Task: estimate the DFT (PBEsol) result for CdBeSe2 in P-4m2 (-0.5% isotropic strain within the (001) plane).
Answer: theoretical band gap 1.45 eV

Task: estimate the DFT (r2SCAN) result for Hf2SnVSe8 in P3m1.
Answer: theoretical band gap 0.00 eV

Task: estimate the BEEF-vdW result for Zr3ZnIn2 in P4/mmm.
Answer: theoretical band gap 0.00 eV

Q: What does hybrid DFT (HSE06) give for RhMo2Ti2 in I4/mmm?
A: The theoretical band gap is 0.00 eV.

Q: What does hybrid DFT (HSE06) give for AgAlSe2 (silver aluminium selenide) in P3m1 (uniaxial strain ∥ [1-100]: +0.75%)?
A: The theoretical band gap is 1.85 eV.
Experiment gives unstrained AgAlSe2 (I-42d) a band gap of 2.55 eV.

Q: What does evGW@r2SCAN give for GaAl2Sb3 in Imm2?
A: The theoretical band gap is 1.47 eV.

Task: estimate the DFT (r2SCAN) result for ordered Mg0.2Hg0.8S0.2Te0.8 in I-4m2 (at p = 4.5 GPa).
Answer: theoretical band gap 0.33 eV

Q: What does DFT (PBEsol) give for Zn3Au2CuPd6 in Cmmm?
A: The theoretical band gap is 0.00 eV.

Q: What does r2SCAN+SOC give for InIr2Hf in I4/mmm?
A: The theoretical band gap is 0.00 eV.

Task: estimate the DFT (r2SCAN) result for Hg2Pb3SeTe4 in R-3m.
Answer: theoretical band gap 0.00 eV

Q: What does HSEsol give for In2Pt2Sr in I4/mmm?
A: The theoretical band gap is 0.00 eV.

Q: What does rev-vdW-DF2 give for Zn5Cd2STe6 in R3m?
A: The theoretical band gap is 0.19 eV.

Q: What does hybrid DFT (HSE06) give for ordered In0.25Al0.75P in Pmm2?
A: The theoretical band gap is 2.17 eV.

Q: What does hybrid DFT (HSE06) give for Ca2Zn2SiAl in P-6m2 (remark: doubtful: it relaxed to a cell whose proportions differ from the given one's by over 8%)?
A: The theoretical band gap is 0.00 eV.

Q: What does HISS give for VHfWO6 in P312 (remark: not the ground state; doubtful)?
A: The theoretical band gap is 2.36 eV.

Q: What does M11 give for Cu3As (tricopper arsenide) in Pm-3m?
A: The theoretical band gap is 5.79 eV.

Q: What does DFT (r2SCAN) give for MgPbSSe in P4/mmm?
A: The theoretical band gap is 0.00 eV.

Task: estimate the DFT (PBEsol) result for ZnMg2STe2 in Imm2.
Answer: theoretical band gap 1.50 eV

Q: What does hybrid DFT (HSE06) give for Pb3ZnSTe3 in R3m (remark: doubtful: this method may have relaxed the cell to another structure than the given one)?
A: The theoretical band gap is 0.65 eV.

Q: What does r2SCAN+D4 give for ordered BeSiP0.5Sb1.5 in C2 (using the Be2Si2PAs3 cell parameters)?
A: The theoretical band gap is 0.35 eV.

Task: estimate the DFT (r2SCAN) result for InAu3AgLa in R3m.
Answer: theoretical band gap 0.00 eV

Q: What does HSE12s give for TlNO3 in R3m (on the lattice of KNO3)?
A: The theoretical band gap is 4.33 eV.

Task: estimate the hybrid DFT (HSE06) result for Mo4TaHf in Cmmm.
Answer: theoretical band gap 0.00 eV

Task: estimate the hybrid DFT (HSE06) result for beta-tungsten monoboride (+2.4% uniaxial deformation along [010], cell otherwise fixed).
Answer: theoretical band gap 0.00 eV
Experimentally, unstrained WB (β, orthorhombic Bf CrB-type, Cmcm) has a band gap of 0 eV (metallic, no gap).